Q: What does PBE0 give for 1T-vanadium(II) chloride?
A: The computed energy band gap is 5.13 eV.

Q: What does GGA-PBEsol give for hafnium tin carbide MAX phase?
A: The lattice parameter a is 3.297 angstrom and the lattice parameter c is 14.403 angstrom.
In experiments on it, a = 3.32, c = 14.388 Å.

Q: What does B3LYP give for rock-salt LaTe (space group Fm-3m)?
A: The isotropic shear modulus is 19.7 GPa, the E_iso is 52.7 GPa, the Poisson coefficient ν in the isotropic approximation is 0.336, the C11 is 127 GPa, the C12 is 16.5 GPa and the C13 is 16.5 GPa.

Task: estimate the GGA-PBEsol result for Heusler Pd2HfIn.
Answer: cell volume per atom 17.2 Å³ per atom

Q: What does MS2 give for strontium nitrate (space group Pa-3, No. 205)?
A: The B_0 is 35 GPa.
In experiments on Sr(NO3)2 (Pa-3), the bulk modulus is 33.7 GPa (at 293 K).

Q: What does GGA-PBE give for indium monotelluride (space group Fm-3m, No. 225) (remark: without LO-TO splitting)?
A: The maximum zone-center phonon frequency (no LO-TO splitting) is 77 1/cm.

Q: What does optB88-vdW give for bismuth zinc oxyborate (space group Pba2, No. 32)?
A: The computed energy band gap is 2.53 eV.
In experiments on Bi2ZnB2O7 (phase not stated), the band gap is 3.03 eV.

Task: estimate the GGA-PBEsol result for IrSb3 (space group Im-3).
Answer: cell volume per atom 25.0 Å³ per atom
Experimentally, it has a volume of 24.73 Å³/atom (diffraction).

Q: What does DFT-LDA give for Ag3VO4 (space group C2/c)?
A: The heat of formation is -1.26 eV per atom.

Q: What does RPBE give for Co2FeGa (space group Fm-3m)?
A: The heat of formation is -0.22 eV per atom.
Experiment gives it a formation enthalpy of -103 kJ/mol (give or take 0.027, at 298 K, by direct synthesis calorimetry).

Q: What does HSE give for Li2O (space group Fm-3m)?
A: The lattice parameter a is 4.569 angstrom.
Experiment gives it a = 4.614 Å (diffraction).

Task: estimate the HSE result for barium hexaferrite (space group P63/mmc, No. 194).
Answer: computed minimum vertical gap between the valence and conduction bands 3.15 eV

Task: estimate the revPBE+D3 result for La3CuGeSe7 (space group P63, No. 173).
Answer: cell volume per atom 24.6 Å³ per atom
As measured, it has a volume of 25.46 Å³/atom (diffraction).

Task: estimate the DFT-LDA result for nickel tungstate (space group P2/c, No. 13) (remark: without LO-TO splitting).
Answer: maximum zone-center phonon frequency (no LO-TO splitting) 826 1/cm
As measured, it has a highest zone-centre phonon of 891 cm⁻¹ (wolframite, monoclinic, powder, Raman).

Q: What does RPBE give for half-Heusler ErPdSb (remark: 4f levels left out)?
A: The computed minimum vertical gap between the valence and conduction bands is 0.59 eV.

Q: What does r²SCAN give for EuAuSb (space group P63/mmc)?
A: The atomization energy per atom is 3.71 eV per atom.

Task: estimate the rVV10 result for orthorhombic strontium hydride.
Answer: cell volume per atom 14.8 Å³ per atom
In the lab, it shows a volume of 14.93 Å³/atom (293 K, diffraction).

Q: What does HSEsol give for K2CuGa3Se6 (space group C2/c, No. 15)?
A: The cell volume per atom is 25.7 Å³ per atom.
When it is measured, the volume is 26.18 Å³/atom (293 K, diffraction).

Task: estimate the OFR2 result for iron trigallide (space group P42/mnm, No. 136).
Answer: lattice parameter a 6.171 angstrom and lattice parameter c 6.479 angstrom
When FeGa3 (P42/mnm) is measured, a = 6.267, c = 6.56 Å (tetragonal, powder XRD).

Q: What does LAK give for inverse spinel NiFe2O4 (space group Imma)?
A: The lattice parameter a is 5.950 angstrom, the b is 5.945 angstrom and the lattice parameter c is 8.369 angstrom.

Q: What does rVV10 give for gillespite I (BaFeSi4O10) (remark: in its own antiferromagnetic order)?
A: The net spin moment is 0.00 μB per atom.

Task: estimate the vdW-DF3-opt2 result for LaTi2Al20 (space group Fd-3m, No. 227).
Answer: lattice parameter a 14.705 angstrom
Experiment gives it a = 14.771 Å (298 K, diffraction).

Q: What does BLYP give for erbium orthoferrite (space group Pnma, No. 62)?
A: The cell volume per atom is 11.6 Å³ per atom.
Experiment gives ErFeO3 (Pnma) a volume of 11.15 Å³/atom (diffraction).

Task: estimate the vdW-DF3-opt2 result for MnGeAs2 (space group I-42d) (remark: in its own antiferromagnetic order).
Answer: net spin moment 0.00 μB per atom